First-principles data

According to PBEsol+DMFT, tetragonal Fe2Co3Pd3 [No. 115] has a largest lasting moment of a d shell in the paramagnet of 2.812 μB and a largest instantaneous moment of a d shell of 2.947 μB.
At the DFT (LDA) level, monoclinic HfPtS3Se [No. 6] shows a calculated smallest direct gap of 0.884 eV.
According to MVS, an orthorhombic In2VO5(001) slab [No. 63] (5.1 Å thick film) has a density of states within about 0.2 eV of the Fermi level of 0.488 states/eV per atom, a spin polarisation near the Fermi level of 86.50 % and a largest spin moment on one atom of 0.786 μB.
At the DFT-r2SCAN level, Br incorporated on the Se sublattice (BrSe) in chalcopyrite AgGaSe2 [No. 122] (substituted fraction x = 1/16) shows a lattice constant a of 6.026 Å, a lattice constant c of 11.19 Å, a mean distance from the doped site to its 4 nearest neighbours of 2.793 Å and a change in volume per atom of 2.107 %.
At the r2SCAN+D4 level, K2Cu3Se4O12 [P-1] shows a largest spin moment on one atom of 0.707 μB.
At the r2SCAN+D3(BJ) level, NbMoSe4 [Pmma] shows a formation energy of -0.85 eV per atom.
At the PET-OMat-S (machine-learned potential) level, CrFe5Ni6 [C2/m] shows a lowest optical phonon at the zone centre (negative if imaginary) of 119.3 cm⁻¹.
At the DSH level, substitutional S (SB) (7-fold site) in α-rhombohedral B (8.33% S-doped) (remark: doubtful) shows a calculated widest gap near the Fermi level of 0.475 eV. In the lab, undoped B (β, R-3m) shows a band gap of 1.5 eV (300 K).
According to DFT-HSE06, Cu incorporated on the Nb sublattice (CuNb) in monoclinic GdNbO4 (substituted fraction x = 1/4) has a calculated widest gap near the Fermi level of 2.428 eV, a calculated gap between filled and empty levels of 1.694 eV, a net spin moment of the cell of 26 μB and a largest spin moment on one atom of 6.937 μB. When GdNbO4 (C2/c) is measured, the optical gap is 4.93 eV (from a fit that allows for excitons, at an unstated temperature, by diffuse reflectance, on a powder).
At the PBEsol+SOC level, a neutral Cu-site vacancy (VCu) in tetragonal SrCuF4 [No. 140] (simulation box of 24 atoms) shows a net spin moment of the cell of 2.997 μB, a largest spin moment on one atom of 1.067 μB and a largest orbital moment on one atom, in size of 0.107 μB.
According to optPBE-vdW, a neutral Se vacancy (site 2 of 2) in MnCr2GeSe6 [R3] (30-atom cell) has a density of states within about 0.4 eV of the Fermi level of 0.390 states/eV per atom, a spin polarisation near the Fermi level of 62.81 %, a net spin moment of the cell of 29.14 μB and a largest spin moment on one atom of 3.799 μB.
At the HSEsol level, the (11-20) surface of Ni2AuSn4 [R-3m] (8.4 Å film) shows a work function of 4.68 eV.
At the DFT-r2SCAN level, Sn incorporated on the Ga sublattice (SnGa) (site 2 of 4) in trigonal Ga4Al4As5Sb3 [No. 156] (substituted fraction x = 1/12) shows a substitution energy of 1.21 eV.
According to DFT (LDA), a (110)-oriented film of Zr2NbAg (roughly 7 Å in thickness, outermost Ag sites occupied by Au) has a work function of 3.93 eV.
According to PBEsol+DMFT, orthorhombic CuCN2 [No. 63] has a largest lasting moment of a d shell in the paramagnet of 0.054 μB, a largest instantaneous moment of a d shell of 0.582 μB and a mass enhancement of the quasiparticles of 1.079.
At the optB88-vdW level, the (100) surface of Hf2RuAu6 [C2/m] (12.0 Å film) shows a work function of 4.21 eV.
At the DFT-r2SCAN level, the (001) surface of Pd3Au8 [C2/m] (9.9 Å film) shows a work function of 5.15 eV.
At the DFT-PBEsol level, Se incorporated on the S sublattice (SeS) (site 4 of 4) in monoclinic RbIn5S8 [No. 12] (substituted fraction x = 1/16) shows a substitution energy of 0.26 eV.
At the BEEF-vdW level, a tetragonal Fe2CoNi4(110) slab [No. 139] (8.7 Å thick film) shows a magnetic moment of 1.39 μB per atom.
At the HISS level, the (100) surface of Zr4NiCu [I422] (6.5 Å film) shows a density of states within about 0.2 eV of the Fermi level of 0.930 states/eV per atom.
At the DFT-r2SCAN level, a neutral native Si interstitial (Si_i) in orthorhombic MgRuSi4 [No. 69] (vs. pure elements, 24 atoms/cell) (remark: doubtful: the cell, or its vacuum, may be too small for this result) shows a formation energy of 2.40 eV.
According to HSE12, a neutral C-site vacancy (v_C) (site 1 of 6) in trigonal Ta3NbV2C6 [No. 156] (simulation box of 48 atoms) has a density of states within about 0.4 eV of the Fermi level of 0.278 states/eV per atom.
At the DFT-HSE06 level, an orthorhombic ScAuSnS2Se(010) slab [No. 63] (14.0 Å thick film) shows a calculated smallest direct gap of 2.128 eV.
According to DFT-HSE06, a tetragonal Ag2In2Sn(101) slab [No. 127] (7.6 Å thick film) has a work function of 4.04 eV.
According to DFT-PBEsol, A15 V3Pd [Pm-3n] has a density of 8.033 g/cm³, a mean distance to the nearest neighbour of 2.445 Å, a lattice constant a of 4.750 Å and a mean distance from V to its 14 nearest neighbours of 2.760 Å. When it is measured, a = 4.828 Å (diffraction).
At the vdW-DF3-opt1 level, a monoclinic Bi3AsSe3(010) slab [No. 11] (10.5 Å thick film) (remark: doubtful: it includes the strain energy of another functional's geometry) shows a surface energy of 0.55 J/m².
At the DFT-PBEsol level, an orthorhombic LaRhGe2(001) slab [No. 63] (4.3 Å thick film) shows a surface energy of 1.26 J/m².
According to r2SCAN+SOC, a tetragonal Cu8In(110) slab [No. 139] (11.0 Å thick film) has a calculated band gap of 0.00 eV.
According to PBEsol+DMFT, 1T-VS2 [P-3m1] has a largest lasting moment of a d shell in the paramagnet of 0.452 μB and a largest instantaneous moment of a d shell of 1.835 μB.
According to DFT-HSE06, a neutral O-site vacancy (VO) in tetragonal NpCuPO [No. 129] (simulation box of 32 atoms) has a net spin moment of the cell of 25.96 μB and a largest spin moment on one atom of 2.771 μB.
At the DFT-PBEsol level, a neutral Ga vacancy in RuGa [P4/mmm] (under -1.5% of biaxial strain in the (001) plane, 32-atom cell) shows a mean outward shift of the defect site's first shell of neighbours of -0.008 Å and a largest shift of a host atom of 0.055 Å.
At the DFT-PBEsol level, S incorporated on the As sublattice (SAs) (site 2 of 2) in tetragonal In2Al3As4Sb [No. 119] (substituted fraction x = 1/12) shows a substitution energy of 0.13 eV.